DFT-PBEsol run on FeNiB2 (iron nickel boride) (No. 31) finished: volume = 7.7 Å³ per atom
DFT-PBEsol run on NaLiSi4N6 (No. 8) finished: hole effective mass mh* harmonically averaged over directions = 2.320 m_e, mixing energy relative to NaSi2N3 and LiSi2N3 in the Cmc21 structure = 12.30 meV/atom
BLYP run on LaAsO3 (P21/m), (001) surface, 6.1 Å film finished: theoretical Eg = 3.16 eV
rev-vdW-DF2 run on WMoSe3Te (No. 156), neutral W on the Se site (W_Se) (site 3 of 3), 24 atoms per supercell finished: theoretical largest gap near EF = 0.567 eV, theoretical occupied-unoccupied gap = 0.000 eV
HSE06@PBE run on YNbO4 (yttrium niobium oxide) (No. 4) finished: theoretical Eg = 4.56 eV [observed: YNbO4 (monoclinic fergusonite, C2/c): band gap = 4.55 eV (powder, UV-vis diffuse reflectance)]
DFT-PBEsol run on AgCoO2 (silver cobalt oxide) (No. 166), (11-20) facet, film thickness 4.3 Å finished: mean nearest-neighbour distance = 1.879 Å, z_max − z_min of the slab's atomic positions = 2.747 Å, separation of the closest pair of atoms = 1.803 Å
vdW-DF run on rhombohedral B4C (No. 166), neutral C vacancy (V_C) (2-fold site), carbon-rich, 60 atoms/cell (remark: doubtful: it includes the strain energy of another functional's geometry) finished: formation enthalpy = -0.19 eV
DFT-PBEsol run on B2NP (R3m), (11-20) surface, 10.1 Å film finished: theoretical Eg = 0.00 eV
DFT-PBE run on W2CSi (No. 187), (11-20) facet, film thickness 5.9 Å (remark: doubtful: it includes the strain energy of another functional's geometry) finished: surface formation energy = 2.58 J m-2
PBE0 run on Ba6HfTiO10 (I-42m) (remark: doubtful: it includes the strain energy of another functional's geometry) finished: mixing energy relative to Ba3TiO5 and Ba3HfO5 in the I4/mcm structure = 4.693 meV/atom
DFT (LDA) run on Tl2Ga2Se3Te (P3m1), Zn substituting for Tl (next to 3 Se and 1 Tl), 1 in 8 finished: theoretical occupied-unoccupied gap = 0.000 eV
PBE+D3(BJ) run on PtSeTe (P3m1) finished: length of lattice vector a = 3.927 Å, unit cell dimension c = 14.77 Å, volumetric mass density = 10.15 g/cc, mean nearest-neighbour distance = 2.610 Å, average interlayer distance d = 14.77 Å
DFT-PBEsol run on TiGeSb (No. 129) finished: volume = 18.3 Å³ per atom [observed: volume = 18.76 Å³/atom (295 K, diffraction)]
DFT-PBEsol run on ordered Sn0.75Ge0.25O, atomically thin sheet finished: CBM effective mass = 0.84 m_e
DFT-PBEsol run on Mg4Sb2O (No. 139), (001) facet, film thickness 14.4 Å finished: electron work function = 4.28 eV
DFT-PBEsol run on VNbO4 (vanadium niobium oxide) (No. 44), (100) facet, film thickness 7.9 Å finished: density of states within about 0.2 eV of the Fermi energy = 0.267 states/eV per atom, spin polarisation near the Fermi level = 95.17 %, largest local spin magnetic moment μ_spin = 1.279 Bohr magnetons
PBE+D3(BJ) run on ordered GaTe0.75Se0.25 (No. 156), neutral Se on the Ga site (Se_Ga) (site 4 of 4), 32-atom simulation cell, +2.25% equibiaxial strain parallel to (0001) finished: average outward displacement of the defect's nearest neighbors = 0.203 Å, maximum change in position of a host atom = 0.986 Å
r2SCAN+D3(BJ) run on HfZrSe2Te2 (No. 164), substitutional Ti impurity at the Hf site (Ti_Hf), 1 out of 4 (remark: doubtful) finished: density of states within about 0.4 eV of the Fermi energy = 0.240 states/eV per atom
DFT-PBEsol run on InGaN2 (P3m1) finished: length of lattice vector a = 3.354 Å, unit cell dimension c = 5.501 Å, volumetric mass density = 6.586 g/cc, mean nearest-neighbour distance = 1.993 Å, separation of the closest pair of atoms = 1.923 Å
r2SCAN+D3(BJ) run on Hf2ZrSe4Te2 (No. 12) (remark: doubtful: the gap is so narrow that the bands may be crossed or inverted) finished: theoretical Eg = 0.14 eV
DFT-PBE run on spinel CdAl2O4 finished: length of lattice vector a = 8.476 Å, volumetric mass density = 5.025 g/cc, mean nearest-neighbour distance = 1.986 Å, mean nearest-neighbour (NN) distance of cadmium for a coordination number of 4 = 2.135 Å
PBEsol+D3(BJ)-ATM run on 1T-TiTe2, atomically thin sheet, 4L finished: energy of cleavage = 0.99 J m-2
CHGNet 0.3.0 (machine-learned potential) run on BaCaF4 (R-3m) finished: volume = 17.3 Å³ per atom
DFT-PBE run on TaNbSi (tantalum niobium silicide) (No. 156) finished: volume = 17.7 Å³ per atom